{"compound": "CdGeAs2", "space_group": "#38", "system": "(001)-plane biaxial strain: -2%", "method": "SevenNet-0 (machine-learned potential)", "volume per atom [Å^3/atom]": 26.5}
{"compound": "Pt3Ag", "space_group": "#65", "method": "MACE-MPA-0 (machine-learned potential)", "volume per atom [Å^3/atom]": 15.9, "experimental value": "Pt3Ag (Pm-3m): volume 14.83 Å³/atom (diffraction)"}
{"compound": "LiNi3Cu3Ge", "space_group": "#38", "method": "AM05", "volume per atom [Å^3/atom]": 11.2}
{"compound": "ScCuS2", "space_group": "#156", "method": "SCAN", "volume per atom [Å^3/atom]": 18.0, "experimental value": "volume 18.40 Å³/atom (diffraction)"}